At the PBE level, cubic ordered Al0.75Ga0.25N [P-43m, no. 215] shows an atomic volume of 11 Å³/atom. According to PBE, LiNbO3-type TiMgO3 [R3c, no. 161] has an atomic volume of 11 Å³/atom. When TiMgO3 (R-3) is measured, the volume is 10.25 Å³/atom (diffraction). According to MACE-MPA-0 (machine-learned potential), ZnCdHfSnO6 [R3] has an atomic volume of 12 Å³/atom. According to PBE+D3(BJ), monoclinic MoWS2Te2 [Cm, no. 8] has an atomic volume of 20 Å³/atom.